Calculated properties

PBE+D3 predicts that ordered BiOBr0.5I0.5 (No. 99) has a calculated smallest direct gap of 2.002 eV.
MACE-MPA-0+D3(BJ) (machine-learned potential) predicts that ZrSnSe4 (P-3m1) (+1.2% biaxial strain in the (0001) plane) has an E_strained − E_unstrained of 2.692 meV/atom and a half-trace of the in-plane stress tensor (compression negative) of 1.391 GPa.
DFT-PBEsol predicts that an atomically thin sheet of carbon (in-plane uniaxial ε = -2%, ⊥ shortest lattice translation) has an E_strained − E_unstrained of 12.77 meV/atom and an in-plane uniaxial stress (+ tensile, − compressive) of -7.221 N/m.
revPBE predicts that Ga1 O3 Sc1 (No. 221) has an atomic volume of 13.8 Å³/atom.
DFT-PBE gives C2 Ge2 Hf1 Si3 (No. 156) (pressurized to 12 GPa) a unit-cell edge length a of 3.036 Å, a c-axis length of 13.90 Å, a D_calc of 6.465 g cm⁻³, an average nearest-neighbor distance ⟨dNN⟩ of 2.097 Å, a minimum first-shell distance around Ge of 2.361 Å and a largest Ge–ligand distance in the first coordination shell of 2.614 Å.
DFT-PBE predicts that Ca2 O6 P1 Sb1 (No. 225) (pressurized to 8 GPa) has a unit-cell edge length a of 7.743 Å, a D_calc of 4.706 g cm⁻³, an average nearest-neighbor distance ⟨dNN⟩ of 1.963 Å, a minimum first-shell distance around Sb of 2.161 Å, a largest Sb–ligand distance in the first coordination shell of 2.161 Å and a volume strain εV of -4.564 %.
Measurements on unstrained Cu0.8Ni0.2 (alloy) find a band gap of 0 eV (metallic, no gap). DFT (r2SCAN) predicts that Cu4 Ni1 (No. 12) (-1% isotropic strain within the (100) plane) has a calculated band-gap energy of 0.00 eV.
DFT (r2SCAN) predicts that Bi2RuFeO6 (R3) (-1% biaxial strain in the (0001) plane) has a spin polarization around the Fermi energy of 3.70 % and a maximum site-projected spin moment of 3.922 Bohr magnetons.
DFT-PBE predicts that C5 Ti4 W1 (No. 166) (+3% isotropic strain within the (10-10) plane) has an electronic DOS in a window of about ±0.2 eV centered on the Fermi energy of 0.246 states/eV per atom, an E_strained − E_unstrained of 31.65 meV/atom and a half-trace of the in-plane stress tensor (compression negative) of 15.81 GPa.
DFT (LDA) gives Ba2 Ca1 Hf3 O9 (No. 164) a calculated smallest direct gap of 3.644 eV.
In experiments on Nb2O5 (C2/c), the volume is 11.91 Å³/atom (diffraction). MACE-MPA-0 (machine-learned potential) gives niobium(V) oxide (No. 25) an atomic volume of 13.1 Å³/atom.
In the lab, HfS2 (P-3m1) shows a band gap of 2.0 eV (1T layered). r2SCAN+rVV10 predicts that 1T-HfS2 (P-3m1) has a calculated band-gap energy of 1.33 eV.
DFT (r2SCAN) gives PbVO3 (P4mm) (spins alternating (110) planes) a net magnetic moment μ of 0.00 μB/atom.
DFT (r2SCAN) gives As2 B2 Ga1 Sb1 (No. 156) a θD from elastic constants of 461.0 K.
DFT (r2SCAN) gives an atomically thin sheet of vanadium diselenide a spin polarization around the Fermi energy of 81.89 % and a mean in-plane stiffness (2D Young's modulus) of 20.15 N/m.
Measurements on Cu1 O2 Rb3 (P21/c) find a volume of 23.79 Å³/atom (diffraction). DFT-PBE gives Cu1 O2 Rb3 (No. 167) an atomic volume of 24.5 Å³/atom.
When Ag (Fm-3m) is measured, the band gap is 0 eV (a metal, no gap). WC+SOC predicts that elemental silver (No. 229) has a calculated band-gap energy of 0.00 eV.
hybrid DFT (HSE06) gives Al1 Ni2 O6 V1 (No. 146) a net magnetic moment μ of 0.40 μB/atom.
PBE+D3(BJ) predicts that Hf1 Pt2 Se6 (No. 12) has an atomic volume of 21.9 Å³/atom.
MS2 gives Li2 S4 Sc1 Y1 (No. 12) (in the Li2ScBiS4 lattice) a calculated band-gap energy of 2.16 eV.
PET-OMAD-S (machine-learned potential) predicts that Ge3 Pd1 Pt3 Si1 (No. 6) (-1% isotropic strain within the (001) plane) has an E_strained − E_unstrained of 2.174 meV/atom and a half-trace of the in-plane stress tensor (compression negative) of -2.212 GPa.
DFT-PBEsol predicts that Li3CrS4 (P-43m) has a formation enthalpy of -0.91 eV/atom.
DFT (r2SCAN) gives ordered Al0.25In0.75N (No. 8) a me* of 0.10 m_0.
DFT-PBE predicts that Ni4SiGe3 (Pm) (+3% biaxial strain in the (001) plane, other dimensions held) has an average nearest-neighbor distance ⟨dNN⟩ of 2.370 Å, a minimum first-shell distance around Ge of 2.379 Å and a largest Ge–ligand distance in the first coordination shell of 2.953 Å.
optB88-vdW gives In2 Ni1 O6 Sn1 (No. 187) an atomic volume of 13.0 Å³/atom.
MACE-MPA-0+D3(BJ) (machine-learned potential) predicts that Al2B2N2AsP (P-6m2) (remark: doubtful: it relaxed to a cell whose proportions differ from the given one's by over 8%) has an atomic volume of 13.4 Å³/atom.
DFT-PBEsol predicts that Al1 Ga1 O3 (No. 4) (uniaxial strain ∥ [100]: +1.5%) has an E_strained − E_unstrained of 0.741 meV/atom and a uniaxial stress (tension positive) of 1.309 GPa.
WC gives Ca1 Pb1 Se2 (No. 166) a hole effective mass mh* harmonically averaged over directions of 0.268 m_0.
PBE+D3(BJ) predicts that Nb1 Se1 Te1 (No. 187) (ordered P-6m2 structure with 35% unlike-atom pairs) has an atomic volume of 23.1 Å³/atom.
DFT-PBE predicts that strontium gallium tantalate (No. 87) ((001) biaxial strain, ε∥ = +1%, ε⊥ = 0) (remark: doubtful) has a hole effective mass mh* harmonically averaged over directions of 1.532 m_0.
DFT-PBEsol gives Ca1 Hg1 I3 (No. 161) an electronic DOS in a window of about ±0.2 eV centered on the Fermi energy of 0.473 states/eV per atom.
DFT-PBEsol predicts that CaCo2Ge2 (I4/mmm) has an electronic DOS in a window of about ±0.2 eV centered on the Fermi energy of 0.469 states/eV per atom.